Simulation summary

Compound  Symmetry  System  Method  Result  measured
M'-O$_4$TaY  P2/c  -  PBEsol  lattice constant a 5.105 Å; lattice constant b 5.422 Å; lattice constant c 5.287 Å; density 7.630 g/cm³; mean distance to the nearest neighbour 1.978 Å; β of the conventional cell 96.73 °  a = 5.295, b = 5.46, c = 5.108 Å (M' monoclinic, 300 K, P2/a setting, powder XRD, on the paper's own axes); O4TaY (M' monoclinic, P2/c): density = 7.55 g/cm³ (lightly doped phosphor)
ordered Al$_{0.5}$Ga$_{0.5}$P  P-4m2  m/n superlattice, m = 1, n = 1  PBEsol  volume 20.6 Å³/atom  -
ordered AlSe$_{0.5}$S$_{0.5}$  -  2D form, bilayer, 180° twist, Se on top of S  PET-OMAD-S+D3(BJ) (machine-learned potential)  binding energy of the two layers 0.303 J/m²  -
NbS$_2$  -  2D form, two monolayers in the same orientation, sulfur above niobium  LDA  work function 6.32 eV  -
AgCl$_2$Na  P4/mmm  m/n superlattice, m = 3, n = 3  r2SCAN  density 3.897 g/cm³; mean distance to the nearest neighbour 2.769 Å; lattice constant a 3.930 Å; lattice constant c 16.70 Å; mean distance from Ag to its 6 nearest neighbours 2.776 Å; mean distance from Na to its 6 nearest neighbours 2.785 Å  -
Bi$_2$MnTe$_4$  -  2D form  vdW-DF-cx  ionization potential 4.67 eV  -
Ge$_4$LaSr  P6/mmm  m/n superlattice, m = 1, n = 1  PET-OMAD-S (machine-learned potential)  bulk modulus 53 GPa  -
InTe  -  2D form, bilayer, 180° twist, Te on top of Te  PBE+D3(BJ)  lattice constant a 4.301 Å; mean distance to the nearest neighbour 2.822 Å; height between the outermost atoms 15.26 Å; spacing of the two layers' centres 9.644 Å  -
4H-SeZn  -  -  PBE  calculated band gap 1.61 eV  SeZn (zincblende, F-43m): band gap = 2.7 eV (298 K)
ordered Al$_{0.5}$Ga$_{0.5}$N  P3m1  m/n superlattice, m = 3, n = 3  LDA  calculated band gap 2.64 eV  -
cubic CdCl$_3$Cs  -  -  PBEsol  calculated band gap 1.67 eV  CdCl3Cs (P63/mmc): optical gap = 4.75 eV (optical absorption)
K2CdPbPSb  Pc  2 + 2 superlattice  PET-OMAD-S (machine-learned potential)  formation energy -0.25 eV/atom  -